DFT results

Formula  Symmetry  Method  Volume per atom [Å³ per atom]  measured
Ba2SbF7  P21/c  r2SCAN+rVV10  16  -
CuB3SeS3  Immm  DFT (r2SCAN)  15  -
MgZn3S4  P-43m  DFT (r2SCAN)  20  -
Ti4ZnB6  P-6m2  DFT (r2SCAN)  10  -
ThCoGe  Pnma  DFT (r2SCAN)  19  -
CoRh2O4  Fd-3m  DFT (r2SCAN)  11  -
NaAlGe3  Pnma  HSE06+D3  20  -
LaTi7O12  P1  r2SCAN+U  11  -
wolframite-type MgMoO4  P2/c  hybrid DFT (HSE06)  11  MgMoO4 (C2/m): volume = 13.23 Å³/atom (293 K, diffraction)
PtCu6Au  Fm-3m  DFT (r2SCAN)  13  -
La2SiP2O2  Ibam  DFT (r2SCAN)  19  -
LiSc2CoC4  Immm  DFT (PBEsol)  10  -
TiOF  P4/mmm  DFT (r2SCAN)  11  -
Al2TiO5  P-1  hybrid DFT (HSE06)  9  -
AgBi2Cu3O7  P2/m  DFT (r2SCAN)  13  -
Pt2TiO6  P42/mnm  DFT (r2SCAN)  11  -
ZnTc2O8  P-3  vdW-DF3-opt2  16  -
SrRh2O4  P21/m  DFT (r2SCAN)  13  -
TlCu2SbS4  Ama2  hybrid DFT (HSE06)  24  -
CsRb5BaSi8O20  Pm  DFT (r2SCAN)  17  -
Pd5TlGe  P4/mmm  DFT (r2SCAN)  16  -
CdInGaGeN4  P21  DFT (r2SCAN)  13  -
Y9HgTaWMo4O32  P2  DFT (PBEsol)  12  -
K2Cu3Se3  P63/mcm  r2SCAN+rVV10  26  -
Sb2B3N3  P321  r2SCAN+rVV10  18  -
Y2O3  R-3c  DFT (r2SCAN)  15  Y2O3 (Ia-3): volume = 14.87 Å³/atom (diffraction)
RbBaSb  P63/mmc  r2SCAN+rVV10  40  -
Hf3Ni3Sb4  I-43d  DFT (r2SCAN)  18  -
Fe3Pd2  I4/mmm  DFT (r2SCAN)  13  -
Hf2AsSe2  R-3m  r2SCAN+D4  23  -
CuGe3Si  P-3m1  SCAN  20  -
Ba8O7  Fm-3m  DFT-LDA  21  -